First-principles data

formula & symmetry & system & functional & remark & result & experimental value \\
\hline
MoReS$_4$ & No. 8 & - & optB88-vdW & doubtful: it includes the strain energy of another functional's geometry & E$_f$ -0.8 eV atom⁻¹ & - \\
LuGa$_3$O$_6$ & No. 8 & - & rSCAN & doubtful: it includes the strain energy of another functional's geometry & E$_f$ -2.5 eV atom⁻¹ & - \\
NiFe & P4/nmm & +2% biaxial strain in the (110) plane & PET-OMat-S (machine-learned potential) & - & cell volume per atom 11 Å³/atom & unstrained NiFe (P4/mmm): volume 11.49 Å³/atom (diffraction) \\
W$_2$GeSi$_3$ & No. 8 & -1% strain applied along the [001] axis & r2SCAN meta-GGA & - & calculated band gap 0.0 eV & - \\
B2 NiGa & Pm-3m & -1% biaxial strain in the (110) plane & revTPSS & - & cell volume per atom 12 Å³/atom & unstrained NiGa (Pm-3m): volume 12.02 Å³/atom (diffraction) \\
ZrVSi$_2$ & No. 65 & - & rVV10 & - & N(E$_F$) 0.535 states/eV per atom; mean Fermi velocity ⟨v$_F$⟩ 3.873 10⁵ m/s & - \\
VTe2 & - & sheet & GGA-PBE & - & average nearest-neighbor distance 2.705 Å; height difference Δz between the highest and lowest atoms 3.472 Å; unit cell dimension a 3.592 Å; average nearest-neighbor distance at the 6-coordinate V site 2.705 Å & - \\
CuBiNF & No. 160 & - & rev-vdW-DF2 & - & cell volume per atom 15 Å³/atom & - \\
HfZrTa2O8 & Pm & -3% uniaxial strain along [100] & r2SCAN meta-GGA & - & electronic density of states near the Fermi level (within about 0.4 eV) 0.390 states/eV per atom; E$_{strain}$ 7.269 meV atom⁻¹; uniaxial stress (tension positive) -6.952 GPa & - \\
LiMgPt4 & P-6 & +2.4% biaxial strain in the (0001) plane & MACE-MPA-0 (machine-learned potential) & - & cell volume per atom 16 Å³/atom & - \\
Li$_2$ZnTiH$_8$ & No. 2 & - & GGA-PBEsol & - & longest center-to-vertex distance in the Li coordination polyhedron 2.204 Å & - \\
cubic CsPbBr$_3$ & - & - & GGA-PBE & - & hole conductivity effective mass (directional harmonic mean) 0.175 m_0 & CsPbBr3 (Pnma): hole mass 0.26 m_e (angle-resolved photoelectron spectroscopy) \\